Calculations on FeGaSn (F4̄3m) with r2SCAN-L (remark: not the ground state; doubtful) yield a cell volume per atom of 17.4 Å³/atom.
Calculations on AlGa3C2O2 (Fmm2) with GGA-PBEsol (remark: doubtful) yield an average ε∞ of 6.366 and an isotropically averaged refractive index n(λ → ∞) of 2.523.
Calculations on SnGe₆Si (I4̄) with mBJ yield a calculated band gap of 0.69 eV.
Calculations on MgGa2HfO6 (R3) (-1.2% uniaxial strain along [11-20]) with MACE-MPA-0 (machine-learned potential) yield a cell volume per atom of 10.8 Å³/atom.
With GGA-PBEsol, we obtain for Hf₂SnC MAX phase (P6₃/mmc) a minimum optical phonon frequency ω_min at the Γ point (imaginary modes negative) of 53.35 cm⁻¹.
With r²SCAN, we obtain for Cu₃In (I4/mmm) (on the lattice of Cu3Al) a mean nearest-neighbor separation of 2.548 Å and a ⟨dNN⟩ (In site, 12-fold coordination) of 2.574 Å.
Calculations on Hf₃TaNi₂ (Fmm2) with SevenNet-0 (machine-learned potential) yield an isotropic shear modulus μ (Hill approximation) of 26.16 GPa, a polycrystalline Young's modulus (Hill) of 74.23 GPa, a Poisson's ratio νH in the Hill approximation of 0.419, a polycrystalline longitudinal elastic wave velocity vl of 3.744 km/s, a vt (polycrystal) of 1.400 km/s and a Debye characteristic temperature from elastic data of 182.9 K.
With HSE, we obtain for KSbTe₂ (R3m) a ΔEf of -0.56 eV atom⁻¹.
With HSE, we obtain for Ca₃PBr₃ (Pm3̄m) (-0.5% uniaxial strain along [001]) a calculated band gap of 2.49 eV.
With PET-MAD-S 1.6 (machine-learned potential), we obtain for Sc2HfZn (P4/mmm) a ΔEf of -0.18 eV atom⁻¹.
With GGA-PBEsol, we obtain for MgCdZn₂O₄ (P3m1) a bulk modulus B0 of 124 GPa.
Calculations on Mg₃ZnO₄ (C2/m) (at 3 GPa) with r²SCAN yield a d_max from Mg to its first coordination shell of 2.096 Å and a volume change of -1.631 %.
Calculations on TeAsCl (P6₃mc) (+1.2% uniaxial strain along [1-100]) with r2SCAN+D3(BJ) yield a cell volume per atom of 26.9 Å³/atom.
With r²SCAN, we obtain for MgZn₂O₃ (I4̄m2) a directionally averaged lattice thermal conductivity κL at 300 K of 32.79 W/m-K, an in-plane (⊥ c) lattice thermal conductivity at 300 K of 36.71 W/m-K and a lattice thermal conductivity (κxx + κyy + κzz)/3 at 300 K with one isotope per element of 35.44 W/m-K.
With r2SCAN+rVV10, we obtain for PbCdSSe (P6₃mc) (at 1 GPa) a cell volume per atom of 27.5 Å³/atom.
With HSE06+D3, we obtain for BaAs₂O₄ (R3̄m) a calculated band gap of 3.32 eV.
Calculations on BaB₂SiSe₆ (P1) with M05-2X yield a calculated lowest direct band-gap energy E_dir of 5.679 eV.
Calculations on RbAlIn₂I₆ (R3) with GGA-PBEsol yield a cell volume per atom of 42.6 Å³/atom.
With PET-MAD-S 1.6 (machine-learned potential), we obtain for CaMgGa₃ (I4̄m2) (remark: without LO-TO splitting) a highest phonon wavenumber at q = 0 (without LO–TO splitting) of 262 cm⁻¹.
With PET-OMat-S (machine-learned potential), we obtain for La₂ScInN (P4/mmm) a cell volume per atom of 24.3 Å³/atom.
Calculations on Ca₃AuIn₂ (P4/mmm) with HISS yield a DOS within ~0.4 eV of EF of 0.415 states/eV per atom.
With r2SCAN+rVV10, we obtain for SnPtO₄ (Cmmm) (remark: doubtful: the gap is so narrow that the bands may be crossed or inverted) a calculated lowest direct band-gap energy E_dir of 0.081 eV.
Calculations on RbClF (I4/mmm) with PBEsol+D3(BJ) yield a Debye characteristic temperature from elastic data of 227.5 K.
Calculations on NaRuF₆ (R3̄) with HISS (remark: doubtful: it relaxed to a cell whose proportions differ from the given one's by over 8%) yield a cell volume per atom of 17.4 Å³/atom.
With GGA-PBEsol, we obtain for ScAlTe₃ (P2₁/m) a minimum optical phonon frequency ω_min at the Γ point (imaginary modes negative) of 30.21 cm⁻¹.
Calculations on BaSrZn₄In₂Ga₂ (Amm2) with GGA-PBEsol (remark: doubtful) yield a DOS within ~0.2 eV of EF of 0.382 states/eV per atom.
Calculations on alpha-Si₃N₄ (+2.25% shear strain between [0001] and [11-20]) with r²SCAN yield a calculated band gap of 5.29 eV. Experiment gives unstrained Si3N4 (P31c) an optical gap of 5.6 eV (powder, diffuse reflectance edge).
Calculations on BaTl₂As₂ (R3̄m) with GGA-PBEsol yield a ΔEf of -0.42 eV atom⁻¹.
Calculations on CuGaS₂ (P6₃/mmc) with SevenNet-l3i5 (machine-learned potential) yield an elastic modulus C44 of 4.51 GPa and a Poisson's ratio νH in the Hill approximation of 0.381.
Calculations on Rb₂HfIBr₅ (I4mm) (+1.5% shear strain between [110] and [001]) with r²SCAN yield a strain energy per atom of 0.208 meV atom⁻¹ and a stress in shear of 0.123 GPa.
Calculations on V₂Si (I4/mcm) with r²SCAN yield a ΔEf of -0.47 eV atom⁻¹.
With DFT-LDA, we obtain for Sc₃Se (Cmcm) a DOS within ~0.2 eV of EF of 1.006 states/eV per atom.